Within r2SCAN+D3(BJ)-ATM, La4Lu2O9 (P-3m1) is found to have a mean atomic volume of 15.1 Å³ per atom.
Within r2SCAN+rVV10, HfZrNbTe6 (P3m1) is found to have a mean atomic volume of 29.5 Å³ per atom.
Within r2SCAN+rVV10, orthorhombic tridymite (silicon dioxide) (C2221) ((001) plane strained biaxially by -1%) is found to have a mean atomic volume of 14.0 Å³ per atom. Measurements on unstrained SiO2 (C2221) find a volume of 15.08 Å³/atom (diffraction).
Within optB86b-vdW, Pt (platinum) ((111) plane strained biaxially by +1.5%) is found to have a mean atomic volume of 15.6 Å³ per atom. In the lab, unstrained Pt (Fm-3m) shows a volume of 15.09 Å³/atom (diffraction).